DFT results

Hartree-Fock gives C9H5N in P-1 (+1.5% biaxial strain in the (010) plane) (remark: doubtful: the k-mesh, or the interpolation on it, may be too coarse) a calculated smallest direct gap of 9.507 eV.

HSE12 gives Cl₄KTl in I4₁/a, No. 88 (+4.5% (100) biaxial strain, out-of-plane dimension fixed) a calculated smallest direct gap of 4.301 eV.

HSE06 gives CdTe₂Zn in Pna2₁, No. 33 (uniaxial [001] strain of -1.2%) a calculated smallest direct gap of 1.912 eV.

HSE06 predicts that O₂PbS₂SrZn₂ in P3m1, No. 156 has a calculated smallest direct gap of 3.405 eV and a median energy of the optical transitions of 7.026 eV.

evGW0@r²SCAN predicts that La₂NbO₈Ta in C2, No. 5 (biaxially strained by -0.8% in the (100) plane) has a calculated smallest direct gap of 6.084 eV.

HSE06 gives AsIr₂S₂Sb in P2₁, No. 4 ([100], [010] shear strain component = +4.5%) a calculated smallest direct gap of 2.351 eV, an energy relative to the unstrained cell of 10.32 meV/atom and a shear stress of 4.243 GPa.

rMGGAC predicts that AsB₄P₃ in P3m1, No. 156 ([112̄0], [11̄00] shear strain component = +2.4%) has a calculated smallest direct gap of 2.676 eV.

r2SCAN predicts that RbKS in Pnma has a calculated smallest direct gap of 2.860 eV.

r2SCAN gives CdRb₂SnTe₄ in I4̄2m, No. 121 a calculated smallest direct gap of 1.408 eV.

DD-r²SCANH gives I₄KSb in C2/m, No. 12 a calculated smallest direct gap of 2.675 eV.

GLLB-SC predicts that ZnTiF₆ (zinc fluorotitanate) in Fm3̄m, No. 225 (under an applied pressure of 16 GPa) has a calculated smallest direct gap of 6.975 eV.

DD-PBE0 predicts that chalcopyrite magnesium germanium diarsenide (under an applied pressure of 0.5 GPa) has a calculated smallest direct gap of 1.233 eV.

HSE06+D3 predicts that Ga7AlS8 in P3m1 (-1% biaxial strain in the (0001) plane) has a calculated smallest direct gap of 3.148 eV, a hole mass (harmonic mean over directions) of 0.695 m_e, an energy relative to the unstrained cell of 2.233 meV/atom and a mean in-plane stress, positive in tension of -1.504 GPa.

HSE06 gives Cs₂F₆LiN in Fm3̄m, No. 225 (under an applied pressure of 9 GPa) a calculated smallest direct gap of 4.399 eV and a hole mass (harmonic mean over directions) of 3.006 m_e.

HISS gives C₁₂H₁₀N₂Te₂ in P1, No. 1 (under an applied pressure of 1.5 GPa) a calculated smallest direct gap of 2.625 eV.

HSE06+D3 predicts that Br₄C₆O₆Ru₂ in C2/m, No. 12 has a calculated smallest direct gap of 3.591 eV.

r²SCAN+rVV10 gives C6H4F8N2O6 in P-1 (+0.8% biaxial strain in the (100) plane) a calculated smallest direct gap of 4.841 eV.

PBEsol predicts that InO₃Sc in R3m, No. 160 has a calculated smallest direct gap of 2.223 eV.

HSE06 predicts that HfSiO₄ (hafnium(IV) silicate) in Cmmm, No. 65 (biaxially strained by +2.4% in the (010) plane) has a calculated smallest direct gap of 3.407 eV, a hole mass (harmonic mean over directions) of 1.573 m_e and a mean in-plane stress, positive in tension of 17.67 GPa.

HSE06 predicts that baddeleyite-type TiO2 in P21/c has a calculated smallest direct gap of 4.043 eV, a shear modulus (Hill average) of 99.03 GPa, a Young's modulus (Hill average) of 250.0 GPa, a Poisson's ratio (Hill average) of 0.262, a longitudinal speed of sound in a polycrystal of 8.163 km/s and a transverse speed of sound in a polycrystal of 4.634 km/s. When TiO2 (P42/mnm) is measured, the shear modulus is 111.6 GPa (Hill average of measured elastic constants) and the Poisson's ratio is 0.276 (Hill average of measured elastic constants). When TiO2 (anatase, I41/amd) is measured, the smallest direct gap is 3.5 eV. When TiO2 (phase not stated) is measured, the Young's modulus is 283 GPa (298 K, isotropic average from single-crystal elastic constants) and the longitudinal speed of sound is 9.26 km/s (298 K). When TiO2 (rutile, P42/mnm) is measured, the transverse speed of sound is 5.076 km/s (single crystal, 298 K, Hill average from single-crystal constants, Brillouin scattering).

PBE0 predicts that Cs₃F₆In in Fm3̄m, No. 225 has a calculated smallest direct gap of 8.418 eV.

MS1 gives AlClSe in Pmmn, No. 59 a calculated smallest direct gap of 2.037 eV.

PBEsol predicts that CaCN₂ (calcium carbodiimide) in P6₃/mmc, No. 194 has a calculated smallest direct gap of 3.483 eV.

sX-LDA predicts that GeO₄W in Pnna, No. 52 (biaxially strained by -2% in the (001) plane) has a calculated smallest direct gap of 1.376 eV.

vdW-DF-cx gives Bi₂O₅S in P1, No. 1 (under an applied pressure of 5 GPa) a calculated smallest direct gap of 2.497 eV.

r²SCAN+rVV10 predicts that AsBrTe in C2/m, No. 12 has a calculated smallest direct gap of 1.133 eV.

HSE06 gives CaF₆MgRb₂ in Fm3̄m, No. 225 a calculated smallest direct gap of 9.154 eV.

PBEsol0 gives O₆PbSrTi₂ in P4/mmm, No. 123 (under an applied pressure of 6 GPa) a calculated smallest direct gap of 4.089 eV.

HSE06 gives alpha-germanium(II) selenide in Pnma, No. 62 (biaxially strained by +3% in the (001) plane) a calculated smallest direct gap of 1.476 eV. In experiments on unstrained GeSe (Pnma), the smallest direct gap is 1.15 eV (single crystal, room-temperature absorption).

N12 gives BiLaO₃ in C2/m, No. 12 a calculated smallest direct gap of 2.765 eV.

HSE06 predicts that In4AlP4As in R3m (-2% biaxial strain in the (11-20) plane) has a calculated smallest direct gap of 1.436 eV, an energy relative to the unstrained cell of 9.073 meV/atom and a mean in-plane stress, positive in tension of -2.918 GPa.

DSH predicts that BiMgN₄SbZn in Pc, No. 7 (biaxially strained by +1% in the (001) plane) has a calculated smallest direct gap of 2.364 eV and a median energy of the optical transitions of 5.552 eV.